1. L12 Ir3Ti: r²SCAN Drude plasma frequency calculated with r2SCAN 6.00 eV, 300 K resistivity of 8-nm-wide square nanowires calculated with the r²SCAN functional 24.9 uOhm cm, phonon-limited resistivity at 77 K from the Ziman formula (r2SCAN) 1.93 uOhm cm, r2SCAN phonon-limited TCR at room temperature 0.36 % per K, Drude relaxation time at room temperature (r2SCAN) 10.3 fs, ratio of the largest to the smallest principal resistivity calculated with r2SCAN 1
2. rhombohedral PtSrF6 [R-3]: r²SCAN volume per atom 13 A^3/atom
3. tetragonal Cu3TaSr2P4 [P4_2/mcm]: r²SCAN ρ_calc 5.75 g/cc, E_compound − E_competing phases 23 meV per atom, E_coh per atom 4.48 eV atom⁻¹, electronic density of states at the Fermi level N(EF) 0.09 per eV per atom
4. RbBrF6 [R-3]: r²SCAN highest zone-centre vibrational wavenumber excluding the longitudinal-optical (LO) shift 560 1/cm, frequency ω of the phonon with the highest Raman intensity 428 1/cm, Raman scattering efficiency of the strongest peak above 50 cm⁻¹ 185.1 10⁻⁹ per cm and steradian, Raman efficiency summed over all non-longitudinal modes above 50 cm⁻¹ 457.8 10⁻⁹ per cm and steradian, area of the strongest Raman peak normalized to the total area above 50 cm⁻¹ (LO phonons omitted) 40 % [lab value: highest zone-centre phonon = 564 cm⁻¹ (powder, Raman spectroscopy at room temperature)]
5. XA-type CoFe2Si: r²SCAN net spin moment 1.3 μB/atom [lab value: saturation moment per atom = 1.22 μB (polycrystal, 5 K, SQUID magnetometry at 5 T)]
6. CsNaSb2Se4 [P2/c]: r2SCAN+rVV10 ρ_calc 4.54 g/cc, E_compound − E_competing phases 30 meV per atom, E_coh per atom 3.06 eV atom⁻¹
7. KAs2O3I [R3m]: r2SCAN+rVV10 ρ_calc 4.00 g/cc, E_compound − E_competing phases 2 meV per atom, E_coh per atom 3.88 eV atom⁻¹
8. InZr2N MAX phase: r2SCAN, from the Fermi surface ⟨ωp⟩ 3.65 eV
9. tetragonal SnCdNa2S4 [I-42m]: r2SCAN+rVV10, quasi-harmonic to first order mean linear thermal expansion coefficient at room temperature from r2SCAN 30.8 ppm/K, thermodynamic Gruneisen parameter γth at room temperature from the r2SCAN meta-GGA 1.71
10. cubic PtMgY2 [Fm-3m]: r²SCAN heat of formation -0.6 eV atom⁻¹
11. α-SnCsBr3: r2SCAN with spin-orbit coupling CBM spin splitting (r2SCAN) 0.000 meV, spin splitting at the top of the valence band with the r2SCAN meta-GGA 0.000 meV, r2SCAN Rashba coefficient αR at the CBM 0.00 eV Å, Rashba parameter at the VBM (r2SCAN) 0.00 eV Å, r2SCAN VBM valley splitting 0.000 meV
12. orthorhombic Rh2GeAs [Pmn2_1]: r2SCAN with the coupling to phonons r2SCAN Sommerfeld coefficient 1.82 mJ/(mol K²)
13. trigonal CuPdLi5Si2 [P3m1]: r²SCAN net spin moment 0.0 μB/atom
14. trigonal SnCa2Cl6 [P-31m]: HSE06 calculated E_gap 4.5 eV
15. Ba2SrSn2O7 [I4/mmm]: r²SCAN heat of formation -2.5 eV atom⁻¹
16. Mo7Mn [Im-3m]: PBEsol phonon-limited resistivity along the most conductive direction at room temperature 9.74 uOhm cm, average current spin polarisation with electron–phonon scattering alone -52 %, absolute value of the average spin polarisation of the phonon-limited current 52 %, largest phonon-limited transport spin polarisation along any direction 52 %
17. monoclinic CoCuLi2O4 [P2/m]: r2SCAN+U calculated E_gap 1.0 eV
18. zircon-type TaBO4: r²SCAN heat of formation -2.9 eV atom⁻¹
19. monoclinic InY3Sb4O16 [P2/c]: HSE06 calculated E_gap 3.8 eV
20. rhombohedral Na3SbAs2F18 [R-3]: r²SCAN heat of formation -2.6 eV atom⁻¹
21. monoclinic AlLiAs2O7 [C2]: HSE06 volume per atom 11 A^3/atom
22. orthorhombic LaMgO4B [Pnma]: HSE06 calculated E_gap 6.3 eV
23. monoclinic ZrLuTlF10 [P2_1]: r²SCAN high-frequency dielectric constant ε∞ 2.24, frequency of the lowest Γ-point optical mode 27 1/cm, maximum zone-center phonon frequency with LO-TO splitting 603 1/cm
24. orthorhombic InCa2 [Pnma]: r²SCAN net spin moment 0.0 μB/atom
25. orthorhombic YBaLiO3 [Cmcm]: r2SCAN+rVV10 heat of formation -3.1 eV atom⁻¹
26. Li4SrSb2 [R-3m]: HSE06 calculated E_gap 1.2 eV
27. sulvanite-type TaCu3Te4: r2SCAN+rVV10, averaged at 300 K average effective mass of holes 0.57 m₀
28. cubic Hf3ScCN3 [Pm-3m]: r²SCAN net spin moment 0.0 μB/atom
29. orthorhombic Tl2Sb [Pnma], treated as non-magnetic: r²SCAN volume per atom 32 A^3/atom
30. hexagonal VTl3O3S [P6_3]: r²SCAN ρ_calc 5.94 g/cc, E_compound − E_competing phases 52 meV per atom, E_coh per atom 4.24 eV atom⁻¹
31. monoclinic Ti2Pd3Te4 [Cm]: PBEsol ρ_calc 7.11 g/cc
32. YTh2N [P-3m1]: the learned potential PET-MAD, at its own relaxed structure and not DFT's mean atomic volume of the MLFF-optimized structure 25.52 A^3/atom, MLFF-predicted E_form after MLFF relaxation -0.696 eV atom⁻¹, machine-learned force field energy above the hull of competing phases at MLFF-optimised geometries 294 meV per atom